We ran r2SCAN on a (111) slab of monoclinic Ni3CuSi4 (Pm, #6) (no spin) and found that its surface energy is 1.52 J/m2.
When rhombohedral GeAs2Te2Se2 (R-3m, #166) is calculated with r²SCAN+D4, the bulk modulus is 38 GPa.
When rhombohedral NaCu3S2 (R-3m, #166) is calculated with DD-r²SCANH with spin-orbit coupling, the excess of the least direct gap over the band gap by DD-r2SCANH is 0.26 eV.
We ran r2SCAN on orthorhombic metallic silver (C2221, #20) and found that its volume is 17.5 Å³/atom. As measured, Ag (Fm-3m) has a volume of 17.05 Å³/atom (293 K, diffraction).
When orthorhombic chromium(IV) oxide (Pbcn, #60) is calculated with r²SCAN, harmonic, the lowest optical phonon at Γ (negative if imaginary) by r2SCAN is 199 cm⁻¹, the highest phonon at Γ without the LO shift by r2SCAN is 637 cm⁻¹, the lowest phonon among the waves that double the cell (negative if imaginary) by r2SCAN is 127 cm⁻¹, the most imaginary phonon (negative, or 0 if there is none) by r2SCAN is 0 cm⁻¹, the top of the phonon spectrum by r2SCAN is 637 cm⁻¹ and the mean phonon frequency by r2SCAN is 407 cm⁻¹. When CrO2 (P42/mnm) is measured, the highest zone-centre phonon is 682 cm⁻¹ (polarized Raman spectroscopy).
When orthorhombic PdBi (Cmcm, #63) is calculated with r²SCAN+rVV10, the volume is 21.1 Å³/atom. Measurements on PdBi (P63/mmc) find a volume of 22.04 Å³/atom (diffraction).
When beta-manganese monoselenide is calculated with r2SCAN, the density is 4.47 g/cm³, the energy above competing phases is -204 meV/atom and the cohesive energy is 3.82 eV/atom. As measured, MnSe (cubic, Fm-3m) has a density of 5.59 g/cm³ (288 K). As measured, MnSe (α, Fm-3m) has a cohesive energy of 697.9 kJ/mol (0 K, mass spectrometry).
When hexagonal Ni3Ge2 (P-6m2, #187) is calculated with r2SCAN, the rise of the highest Raman-active line for 1% of linear compression is 18.3 cm⁻¹.
When Mg5Ge4Te9 (P-3m1) is calculated with HSEsol, the calculated least direct gap is 1.17 eV, the calculated band gap with spin-orbit coupling is 0.51 eV, the density is 5.57 g/cm³ and the energy above competing phases is 58 meV/atom.
When TiNb2SbTe6 (Fmm2) is calculated with r²SCAN+rVV10, the density is 7.78 g/cm³, the energy above competing phases is 25 meV/atom and the cohesive energy is 4.19 eV/atom.
When rhombohedral Freon 13 (R3m, #160) is calculated with the Bethe-Salpeter equation for an X-ray absorption spectrum (on r²SCAN's bands), the cross-section at the first peak of the Cl K edge by the Bethe-Salpeter equation is 0.35 Mb.
We ran AMSET without the carriers' screening of phonons (r²SCAN's bands fitted to HSE06's, with spin-orbit coupling) on orthorhombic CuSbTeSe (Pnma, #62) (temperature: 600, bands: hse06, carriers: holes, doping: 19) and found that its Seebeck coefficient with 10¹⁹ holes per cm³ at 600 K by AMSET is 422 μV/K, its peak power factor with holes at 600 K by AMSET is 13.2 μW/(cm K²), its peak power factor with holes at 600 K by AMSET along the best axis is 20.7 μW/(cm K²), its ratio of the best axis's peak power factor with holes at 600 K by AMSET to the worst axis's at that doping is 3.2 and its peak figure of merit with holes at 600 K for an assumed lattice is 0.56.
We ran PBEsol on cubic Ca2Pd6P (Fm-3m, #225) and found that its density is 8.18 g/cm³ and its states at Fermi level is 0.67 per eV per atom.
We ran r²SCAN+rVV10 on the (110) surface of BiAl2S4 (P4/nnc) and found that its surface energy is 0.47 J/m2.
We ran r2SCAN on Ru2VGa (Fm-3m) (spin-orbit: if heavy) and found that its logarithmic mean energy of the phonons that couple in r2SCAN, with any correction for spin-orbit coupling is 23.3 meV and its product of λ and the phonons' mean square energy is 71 meV².
We ran r2SCAN on NaIr2B2 (I4/mmm) and found that its density is 9.12 g/cm³, its cohesive energy is 5.85 eV/atom and its states at Fermi level is 0.254 per eV per atom.
When KLiLu2O4 (R3m) is calculated with HSE06, the calculated band gap is 4.93 eV.
When monoclinic Ga5As5H5IBr4 (Cm, #8) (gap: HSE06, wavelength: 589, thickness: 500) is calculated with an independent-particle absorption spectrum with spin-orbit coupling (r²SCAN, with HSE06's shift), the calculated height of the onset of absorption above the band gap with spin-orbit coupling is 0.35 eV, the refractive index at 589 nm with spin-orbit coupling is 2.61 and the birefringence at 589 nm with spin-orbit coupling is 0.461.
When monoclinic La2Ti4O11 (P21, #4) is calculated with HSEsol, the magnetic moment is 0.00 μB/atom.
We ran r2SCAN on orthorhombic Ba6SrYb2Al6O18 (Pnnm, #58) and found that its density is 5.40 g/cm³, its energy above competing phases is 16 meV/atom and its cohesive energy is 5.94 eV/atom.
We ran r²SCAN+D4 on a (001) slab of monoclinic ZrTe2S (P21/m, #11) and found that its surface energy is 0.14 J/m2.
We ran HSE06 on ZrRuTe (F-43m) (temperature: 300) and found that its lattice thermal conductivity along c at 300 K by the Boltzmann equation in HSE06 is 21.41 W/(m K).
When triclinic TlMnO2 (P-1, #2) is calculated with r²SCAN+U, the magnetic moment is 0.00 μB/atom.
When monoclinic GeNb2O6 (C2/c, #15) is calculated with r²SCAN+rVV10, the volume is 12.5 Å³/atom.
When a (01-12) slab of trigonal BiGeTe4 (P-3m1, #164) is calculated with r2SCAN, the surface energy is 0.30 J/m2.
We ran r2SCAN on Ga3AlN4 (I-42m) and found that its volume is 11.1 Å³/atom.
When tetragonal Fe2CoIr (P4/mmm, #123) is calculated with r2SCAN, the volume is 12.5 Å³/atom.
We ran r2SCAN on hexagonal Hf3BeB5 (P-62m, #189) and found that its shear modulus is 234 GPa and its Young's modulus is 525 GPa.
When trigonal MgHf2RhPt2Sb3 (P3m1, #156) is calculated with r2SCAN, the volume is 21.0 Å³/atom.
When rhombohedral TiVO3 (R-3, #148) is calculated with r²SCAN, Reuss's bound at 300 K, the Reuss bulk modulus at 300 K by r2SCAN is 195.8 GPa.
We ran r²SCANh on monoclinic Zn2I5Cl (C2/c, #15) and found that its calculated least direct gap is 2.86 eV, its calculated band gap with spin-orbit coupling is 2.65 eV, its density is 4.11 g/cm³ and its energy above competing phases is 12 meV/atom.
When monoclinic TlV3O9 (Cc, #9) is calculated with r²SCAN+rVV10, the density is 3.82 g/cm³, the energy above competing phases is 34 meV/atom and the cohesive energy is 5.43 eV/atom.